DFT results

DFT-r2SCAN predicts that triclinic chromium vanadium niobium nitride (Cr₂VNb₂N₅) (space group P1, triclinic) (Cm configuration) has a total magnetic moment per atom of 0.64 Bohr magnetons per atom.
MACE-MPA-0 (machine-learned potential) gives cubic Be-Zr-Ir-Al compound BeZrIrAl (space group F4̄3m, cubic) a GH of 51.42 GPa, a modulus of elasticity (Hill average) of 140.9 GPa, an elastic constant C11 of 217.6 GPa, an elastic constant C12 of 161.7 GPa, an elastic constant C44 of 77.27 GPa and a Poisson's ratio (Voigt–Reuss–Hill average) of 0.370.
DFT-PBEsol predicts that LiCrS2 (space group C2/m) has a ΔEf of -1.04 eV atom⁻¹.
GAM gives tetragonal Co-Cu-Ga compound Co₅CuGa₄ (space group P4/mmm, tetragonal) (remark: doubtful: it includes the strain energy of another functional's geometry) a ΔEf of -0.30 eV atom⁻¹.
HSE06+BSE gives Na3InCl6 (space group R-3) a lowest direct exciton binding energy of 1.463 eV, a spectral position of the lowest-energy bright exciton of 4.111 eV and a RI at 589 nm (incl. excitons) of 1.835.
DFT-HSE06 gives orthorhombic Sr-Ni-Ag compound Sr₂Ni₃Ag₄ (space group Fmmm, orthorhombic) a DOS near EF (about ±0.2 eV) of 0.305 states/eV per atom.
Experiment gives ZrRuSi (P-62m) a volume of 15.78 Å³/atom (diffraction). PET-MAD-S 1.6 (machine-learned potential) predicts that ZrRuSi (space group Ima2) has a V/N of 15.8 Å³/atom.
r2SCAN+rVV10 gives tetragonal yttrium palladium germanide (YPd₂Ge₂) (space group P4/nmm, tetragonal) a calculated band-gap energy of 0.00 eV.
r2SCAN+D3(BJ) predicts that InAl2B5N8 (space group P3m1) (on the lattice of GaAl2B5N8) has a calculated band-gap energy of 0.00 eV.
PET-OMat-S (machine-learned potential) gives cubic strontium iron chromium selenide (Sr₂FeCrSe₆) (space group Fm3̄m, cubic) a polycrystalline longitudinal sound velocity of 3.103 km s⁻¹, an isotropic aggregate VS of 0.844 km s⁻¹ and a Debye temperature from elastic wave velocities of 99.14 K.
TM gives BaLa2Co (space group R-3m) a ΔEf of 0.07 eV atom⁻¹.
MACE-MPA-0 (machine-learned potential) predicts that hexagonal V-Ga compound VGa₂ (space group P6₂22, hexagonal) (remark: doubtful: the cell is unstable against strain in DFT) has an elastic constant C44 of 24.03 GPa, a Poisson's ratio (Voigt–Reuss–Hill average) of 0.343, a polycrystalline longitudinal sound velocity of 5.083 km s⁻¹, an isotropic aggregate VS of 2.487 km s⁻¹ and a Debye temperature from elastic wave velocities of 336.9 K.
rev-vdW-DF2 gives tetragonal TeO₂H₂ (space group P4/mmm, tetragonal) (lattice fixed to that of TeO₂F₂) a calculated Eg (direct) of 1.401 eV.
BLYP gives rhombohedral MgPb₃S₃Se (space group R3m, rhombohedral) a hole eff. mass (directional harmonic avg.) of 0.234 m_0.
DFT-r2SCAN gives trigonal Sc₄Sb₂GeP (space group P3̄m1, trigonal) a bulk modulus K of 79 GPa.
PET-OMat-S (machine-learned potential) predicts that monoclinic CuGeSiP₃ (space group Cm, monoclinic) (-2.25% biaxial strain in (100), no Poisson relaxation) has an E_strain of 12.63 meV/atom and an average in-plane stress (tensile positive) of -4.959 GPa.
DFT-r2SCAN predicts that monoclinic Ti-W-Ni compound Ti₂W₃Ni (space group C2, monoclinic) (under 2 GPa pressure) has a V/N of 15.2 Å³/atom.
DFT-PBEsol predicts that Gd4SnPTe2 (space group Imma) (C2/m order with 62% unlike pairs) has a V/N of 27.7 Å³/atom.
DFT-PBEsol gives MgZnSeTe (space group R3m) a Debye temperature from elastic wave velocities of 217.8 K.
r2SCAN+D3(BJ) predicts that orthorhombic HfZrMoTiO₈ (space group P222, orthorhombic) (uniaxial strain ε = +1.6% along [010]) has a total magnetic moment per atom of 0.17 Bohr magnetons per atom.
OFR2 gives tetragonal silver scandium aluminum selenide (AgSc₄AlSe₈) (space group P4̄2m, tetragonal) (uniaxial strain ε = +1.2% along [100]) a calculated band-gap energy of 1.80 eV.
DFT-HSE06 gives trigonal Ti-Ni-Al compound TiNiAl₃ (space group P3m1, trigonal) a calculated band-gap energy of 0.00 eV.
SevenNet-0 (machine-learned potential) gives tetragonal Ba-Ir-Ga compound BaIrGa₆ (space group P4/mmm, tetragonal) (remark: without LO-TO splitting) a highest optical phonon frequency at Γ of 192 cm-1.
DFT-r2SCAN predicts that orthorhombic cadmium lead copper oxide (CdPbCu₄O₆) (space group Pmm2, orthorhombic) has a calculated band-gap energy of 0.00 eV.
optB88-vdW predicts that cubic copper lead oxide (Cu₆PbO₈) (space group Fm3̄m, cubic) (under 6 GPa pressure) has a V/N of 13.1 Å³/atom.
HSE06+BSE predicts that tetragonal oxovanadium(V) phosphate (VPO₅) (space group P4/nmm, tetragonal) has a lowest direct exciton binding energy of 1.142 eV, a spectral position of the lowest-energy bright exciton of 2.384 eV and a photon energy at which the absorption coefficient reaches 10 μm⁻¹ of 2.506 eV.
DFT-r2SCAN gives orthorhombic copper germanium sulphide (Cu₂GeS₃) (space group Imm2, orthorhombic) ((100) biaxial strain, ε = +1.5%) a DOS near EF (about ±0.2 eV) of 0.045 states/eV per atom, an E_strain of 3.266 meV/atom and an average in-plane stress (tensile positive) of 2.121 GPa.
DFT-PBEsol predicts that monoclinic silver chromium tin sulfide (Ag₂Cr₂SnS₆) (space group C2, monoclinic) has a calculated band-gap energy of 0.40 eV.
rev-vdW-DF2 predicts that monoclinic molybdenum oxide dibromide (MoOBr₂) (space group C2/m, monoclinic) (under 2 GPa pressure) has a DOS near EF (about ±0.2 eV) of 0.389 states/eV per atom.
WC gives CsFeF6 (space group R-3) a highest spin moment of any atom of 2.344 μ_B.
GW (G0W0 from PBE) predicts that delafossite copper indium oxide has a calculated band-gap energy of 1.50 eV.
DFT-HSE06 predicts that LiCd2GaS4 (space group I-4) (+3% biaxial strain in the (001) plane) has an electron effective mass of 0.23 m_0.